First-principles data

TeO2Se (space group P4/mmm) | HSE03 | calculated energy band gap: 0.00 eV
Zn2HfSnO6 (space group R3), +0.8% biaxial strain in the (11-20) plane | PBE0@PBE | calculated energy band gap: 5.24 eV
InSr2VO6 (space group P4/mmm) | PBE | mean density of states in a window of roughly ±0.2 eV centred on E_F: 0.085 states/eV per atom
Ru6MoSi6 (space group P6/mmm) | PBE | mean density of states in a window of roughly ±0.4 eV centred on E_F: 0.696 states/eV per atom
InGaO3 (space group R32), ε_biax = -0.75% in the (10-10) plane | PBE | elastic strain energy: 1.218 meV per atom | mean in-plane stress σ_∥ (positive = tensile): -1.994 GPa
gold (Au) (space group Fm-3m) | r2SCAN | B_0: 155 GPa [experiment: bulk modulus = 165 GPa (typical value)]
LuSi2NbO8 (space group I-4m2), +1.5% biaxial strain in the (001) plane | SevenNet-l3i5+D3(BJ) (machine-learned potential) | elastic strain energy: 5.785 meV per atom | mean in-plane stress σ_∥ (positive = tensile): 5.465 GPa
Mn5O8 (space group C2/m), ε_biax = -1% in the (001) plane | PBEsol (remark: doubtful: this method may have relaxed the cell to another structure than the given one) | cell volume per atom: 9.9 Å³/atom [experiment: unstrained Mn5O8 (C2/m): volume = 10.42 Å³/atom (diffraction)]
titanium tetrabromide (TiBr4) (space group C2/c), ε_biax = +2.4% in the (001) plane | PET-MAD-S 1.6+D3(BJ) (machine-learned potential) | elastic strain energy: 2.129 meV per atom | mean in-plane stress σ_∥ (positive = tensile): 0.441 GPa
GeSi2O6 (space group C2), +1.6% strain applied along the [100] axis | rigid-ion Morse (force field) | elastic strain energy: 0.608 meV per atom | uniaxial normal stress (compression negative): 0.933 GPa
Hf2GeSiO8 (space group Cmm2) | MACE-MPA-0 (machine-learned potential) | cell volume per atom: 10.6 Å³/atom
reidite (ZrSiO4) (space group I41/a), -1% biaxial strain in the (100) plane | PBEsol | lattice parameter c: 10.36 angstrom | density: 5.243 g/cm³ | mean nearest-neighbor separation: 1.737 angstrom | d_min(O–first shell): 1.655 angstrom | maximum distance from O to its first-shell neighbors: 1.658 angstrom | strain perpendicular to the (100) plane: 0.832 % [experiment: unstrained ZrSiO4 (I41/a): a = 4.738, c = 10.506 Å; unstrained ZrSiO4 (reidite, scheelite type, I41/a): density = 5.16 g/cm³]
TiSi2-type titanium digermanide, ε_biax = -0.75% in the (001) plane | r2SCAN | cell volume per atom: 15.7 Å³/atom [experiment: unstrained TiGe2 (Fddd): volume = 15.97 Å³/atom (diffraction)]
CuBiSeCl2 (space group Cmcm) | r²SCAN+D3(BJ) | unit-cell parameter a: 4.101 angstrom | unit-cell parameter b: 12.71 angstrom | lattice parameter c: 8.683 angstrom | density: 6.200 g/cm³ | mean nearest-neighbor separation: 2.612 angstrom | d_min(Cl–first shell): 2.811 angstrom
Pt2CuAl6 (space group P-3m1), at 2 GPa | r2SCAN | mean density of states in a window of roughly ±0.2 eV centred on E_F: 0.325 states/eV per atom
lithium bismuthide (Li3Bi) (space group P63/mmc), +2.4% strain applied along the [11-20] axis | PET-OMat-S (machine-learned potential) | elastic strain energy: 2.187 meV per atom | uniaxial normal stress (compression negative): 1.350 GPa